Band gap: theory against experiment

Sr3Sc2Ag2O5Se2 (I4/mmm)
- calculated, DFT (r2SCAN): 1.77 eV
- calculated, vdW-DF-C09: 1.29 eV
- calculated, TASK: 2.38 eV
- calculated, r2SCAN+D3(BJ): 1.83 eV
- calculated, hybrid DFT (HSE06): 2.32 eV
- calculated, DD-RSH-CAM: 2.98 eV
- calculated, DFT-PBEsol: 1.30 eV
- calculated, DFT (LDA): 1.15 eV
- measured: 2.4 eV (polycrystal, 295 K, diffuse reflectance)

SrNb2V2O11 (Cm)
- calculated, r2SCAN+U: 2.74 eV
- calculated, hybrid DFT (HSE06): 3.70 eV
- calculated, DFT (r2SCAN): 2.73 eV
- calculated, GW (G0W0@r2SCAN): 4.01 eV
- measured: 2.01 eV (powder, UV-vis diffuse reflectance)

alpha-TeI
- calculated, hybrid DFT (HSE06): 1.43 eV
- calculated, PBE+D3(BJ): 0.54 eV
- calculated, r2SCAN+rVV10: 0.94 eV
- calculated, r2SCAN+D4: 1.00 eV
- calculated, PBE0@PBE: 1.83 eV
- calculated, GLLB-SC: 1.24 eV
- calculated, DFT (LDA): 0.31 eV
- measured: 1.1 eV (300 K, thermal activation)
- measured: 1.32 eV (optical gap, α, single crystal, 300 K, allowed transition, optical absorption)
- measured: 1.3 eV (α, single crystal, electrical conductivity vs temperature)
- measured: 1.0 eV (optical gap, α, powder, diffuse reflectance)

Nb3O7F (Cmmm)
- calculated, PW91: 1.45 eV
- calculated, HSE06@PBE: 3.50 eV
- calculated, DFT-PBE: 1.62 eV
- calculated, DFT (LDA): 1.46 eV
- calculated, DFT (r2SCAN): 1.27 eV
- calculated, hybrid DFT (HSE06): 2.21 eV
- measured: 3.39 eV (powder, UV-Vis diffuse reflectance)